- PdCo, (001) surface slab, t$_{film}$ ≈ 9 Å, surface ∥ parent {311}_cubic, outermost Pd → Pt: PBE net magnetic moment μ 1.16 μB per atom
- MoTe2 (P21/m), sheet, 1 layer: rev-vdW-DF2 (remark: doubtful: the average over energy may be far from the value at the Fermi level itself, and can even change the other way) D(E) averaged from about 0.2 eV below to about 0.2 eV above E$_{F}$ 0.229 states/eV per atom
- ordered Cd$_{0.75}$Zn$_{0.25}$Te$_{0.5}$Se$_{0.5}$ (Amm2): GLLB-SC CBM effective mass 0.09 m_e
- Ru2FePb (Fm-3m): PBEsol volume per atom 15.2 Å^3/atom
- ilmenite CdSnO3 (R-3), (11-20) surface, 11.0 Å film: PBEsol ionization potential 6.87 eV
- AlCu$_{2}$Ni (P3m1): PBE elastic modulus C$_{13}$ 86.58 GPa, elastic modulus C$_{33}$ 262.7 GPa, elastic modulus C$_{44}$ 54.79 GPa, ν$_{H}$ 0.323, aggregate compressional wave velocity V$_{P}$ 5.391 km s⁻¹, speed of sound (shear waves, polycrystal) 2.757 km s⁻¹
- ordered In$_{0.5}$Ga$_{0.5}$Se$_{0.5}$Te$_{0.5}$ (P$\bar{6}$m2), P$_{\mathrm{Te}}$, 1-in-8 replacement: PBE+D3 (remark: doubtful: it includes the strain energy of another functional's geometry) substitution energy 0.84 eV
- (010)-oriented monoclinic dicopper tin trisulfide surface, 11.3 Å thick: LDA ionization potential 5.03 eV [lab value: Cu2SnS3 (Cc): ionisation energy 5.18 eV (powder, photoemission yield spectroscopy)]
- ZnAu (P6$_{3}$/mmc), Au$_{\mathrm{Zn}}$[0], supercell of 32 atoms: PBEsol (remark: doubtful: the k-mesh, or the interpolation on it, may be too coarse) D(E) averaged from about 0.4 eV below to about 0.4 eV above E$_{F}$ 0.273 states/eV per atom
- hexagonal diamond Si (P63/mmc), neutral H interstitial, 36-atom cell, from the pure elements: r2SCAN E$_{form}$ 1.70 eV
- ordered Sn$_{0.25}$Si$_{0.75}$O$_{2}$ (C2/m): rev-vdW-DF2 volume per atom 8.9 Å^3/atom
- PbLi$_{2}$GeS$_{4}$ (I$\bar{4}$2m), Si$_{\mathrm{Ge}}$, 1-in-4 replacement: PBEsol calculated largest eigenvalue gap in the neighborhood of the Fermi level 2.166 eV, calculated gap between the highest occupied and lowest unoccupied levels 2.166 eV [lab value: undoped PbLi2GeS4 (tetragonal, I-42m): band gap 2.41 eV]
- (001)-oriented ordered Hf$_{0.5}$Ti$_{0.5}$O$_{2}$ surface (P2/c), 5.1 Å thick: PBEsol ionization potential 6.13 eV
- ZnSr$_{2}$P$_{2}$ (C2/c), Si$_{\mathrm{P}}$, 1-in-12 replacement: PBE total magnetization of the cell 0.947 μB, largest atomic spin magnetic moment 0.149 μB
- lead selenide (PbSe), (001) surface slab, ~9 Å thick, outermost Pb replaced by Mg: PBEsol CBM depth below vacuum 4.74 eV
- AgNaF$_{2}$ (Pm), O$_{\mathrm{F}}$ (site 5 of 6), O doping level: 16.7%: PBEsol calculated gap between the highest occupied and lowest unoccupied levels 0.000 eV
- Sn2SiGeS8, sheet: LDA (remark: doubtful: it includes the strain energy of another functional's geometry) ΔE$_{f}$ -0.45 eV/atom
- SiGe (P3m1), Al substituting for Si, 1 in 18: revTPSS (remark: doubtful: it includes the strain energy of another functional's geometry) substitution energy 0.30 eV
- HfZrC2 (P4/mmm), (110) surface, 7.0 Å film: PBE surface energy per unit area 1.78 J/m^2
- Mn$_{2}$Rb$_{3}$Cl$_{7}$ (I4/mmm): PBE calculated largest eigenvalue gap in the neighborhood of the Fermi level 1.312 eV, calculated gap between the highest occupied and lowest unoccupied levels 1.312 eV
- K2AuBi (Cmcm): LDA volume per atom 32.3 Å^3/atom
- (001)-oriented V$_{2}$Cl surface (C222), 23.0 Å thick: PBE E$_{vac}$ − E$_{F}$ 4.52 eV
- wurtzite aluminum nitride, V$_{\mathrm{Al}}$[0], supercell of 36 atoms: PBEsol (remark: doubtful) largest atomic spin magnetic moment 0.534 μB
- (010)-oriented Sn$_{8}$AuNi surface (C222), 5.8 Å thick: r2SCAN surface energy per unit area 0.30 J/m^2
- cubic tin monophosphide: r2SCAN lattice parameter a 5.551 Å [lab value: a = 5.536 Å (NaCl type)]
- 1T-titanium diselenide, Cu$_{\mathrm{i}}$[0], 27-atom supercell at -3.6% equibiaxial strain parallel to (0001), Ti-rich growth conditions: MACE-MPA-0 (machine-learned potential) (remark: doubtful: it includes the strain energy of another functional's geometry) E$_{form}$ 0.24 eV
- Ni$_{2}$CaGe$_{2}$ (I4/mmm): PBE D(E) averaged from about 0.2 eV below to about 0.2 eV above E$_{F}$ 0.612 states/eV per atom
- bismuth sulfide (Bi$_{2}$S$_{3}$) (R$\bar{3}$m), Sb$_{\mathrm{S}}$ (3-fold site), Sb doping level: 4.76%: r2SCAN+rVV10 total magnetization of the cell 0.992 μB, largest atomic spin magnetic moment 0.156 μB
- KMgAs (P4/nmm), (100) surface, 11.4 Å film: HSE06@PBE calculated E$_{gap}$ 1.42 eV
- CoNi3Si8 (Cmmm), As substituting for Si (next to 2 Co, 2 Ni and 6 Si), 1 in 16: PBEsol substitution energy 1.13 eV
- (11$\bar{2}$0)-oriented ordered In$_{0.6}$Ga$_{0.4}$As$_{0.6}$Sb$_{0.4}$ surface (R3m), 4.4 Å thick: PET-OMat-S+D3(BJ) (machine-learned potential) surface energy per unit area 0.52 J/m^2
- WMoO6 (Pm), sheet, 1 layer: vdW-DF cleaving energy 0.36 J/m^2